First-principles data

According to r²SCAN+D3(BJ), NaLiC2 in Imm2, no. 44 (biaxially strained by +3% in the (010) plane) (remark: without LO-TO splitting) has a maximum zone-center phonon frequency (no LO-TO splitting) of 1920 cm-1. At the SevenNet-l3i5+D3(BJ) (machine-learned potential) level, LaScAl2O6 in R32, no. 155 (remark: without LO-TO splitting) shows a maximum zone-center phonon frequency (no LO-TO splitting) of 751 cm-1. According to PET-OMat-S (machine-learned potential), Pt3CoGe2Si2 in Pm, no. 6 has a lowest zone-centre optic mode frequency (negative when imaginary) of 55.01 cm-1. At the HSE06 hybrid DFT level, Si2P2O in Cmc21 (+2% biaxial strain in the (001) plane, other dimensions held) shows a calculated E_gap of 2.4 eV. According to r2SCAN meta-GGA, TiWCo4 in F-43m, no. 216 has an average DOS within approximately ±0.2 eV of the Fermi level of 0.733 states/eV per atom, a spin polarization ratio near the Fermi energy of -14.38 % and a highest spin moment of any atom of 1.568 μ_B. At the PET-OMat-S (machine-learned potential) level, CaIn2 in P63/mmc (+1% biaxial strain in the (10-10) plane) shows a volume per atom of 28 Å³ per atom. According to GGA-PBE, Ag2CuSn in P-6m2, no. 187 has a volume per atom of 19 Å³ per atom. At the revPBE+D3(BJ) level, MgZnO2 in P3m1, no. 156 (biaxially strained by +1% in the (11-20) plane) shows a calculated smallest valence-to-conduction band gap at the same k-point of 1.817 eV. Experiment gives MgZnO2 (alloy, P63mc) a band gap of 4.5 eV (film).